DFT results

HSE06 hybrid DFT gives Ga₂CaAs₂O₇ (space group R32, no. 155) a calculated minimum direct energy gap of 5.474 eV. evGW0@r2SCAN predicts that AgAsO₃ (space group C2/m, no. 12) has a calculated minimum direct energy gap of 2.203 eV. DD-RSH-CAM predicts that AuCs₄HCl₂ (space group P2/m, no. 10) has a calculated minimum direct energy gap of 4.954 eV. HSE06 hybrid DFT predicts that LiC₂S₂ (space group C2/m, no. 12) has a calculated minimum direct energy gap of 2.114 eV. HSE06 hybrid DFT predicts that InGa2N3 (space group Imm2) has a calculated minimum direct energy gap of 1.896 eV. AK13 gives BiYNa₂Te₃Se (space group Pm, no. 6) (+2% equibiaxial strain in (010)) a calculated minimum direct energy gap of 2.536 eV. DSH gives Ba₄GeS₅ (space group I4, no. 79) a calculated minimum direct energy gap of 3.530 eV. TPSSh gives Pb₂Mg₂S₃Se (space group R3m, no. 160) a calculated minimum direct energy gap of 1.942 eV. GW (G0W0@PBEsol) gives delafossite copper gallium oxide (+1% equibiaxial strain in (101̄0)) a calculated minimum direct energy gap of 2.954 eV. In experiments on CuGaO2 (Pna21), the optical gap is 1.47 eV (at an unstated temperature, by diffuse reflectance, on a powder). TASK predicts that Al₃GaIn₄As₈ (space group I4̄m2, no. 119) (using the In₄GaAl₃Sb₈ cell parameters) (remark: doubtful: the gap is so narrow that the bands may be crossed or inverted) has a calculated minimum direct energy gap of 0.075 eV. PBEsol+D3 gives Al₃PAs₂ (space group I4̄m2, no. 119) (+2% equibiaxial strain in (001)) a calculated minimum direct energy gap of 1.632 eV. WC predicts that InNa₂I₃ (space group Immm, no. 71) has a calculated minimum direct energy gap of 2.164 eV.